| Compound | Space group | Method | Result | lab value |
|---|---|---|---|---|
| ZnSO4 (zinc sulphate) | F-43m, #216 | DFT-HSE06 | theoretical direct band gap 6.50 eV | - |
| ZnMoO4 | P-43m | r²SCAN+D4 | magnetization M 0.00 Bohr magnetons per atom | - |
| Fe2SiO4 | R3m | DFT-r2SCAN | theoretical direct band gap 0.70 eV | - |
| Sr2CrN3 | P-1, #2 | DFT-PBE | volume 15.8 Å3/atom | volume = 15.60 Å³/atom (173 K, diffraction) |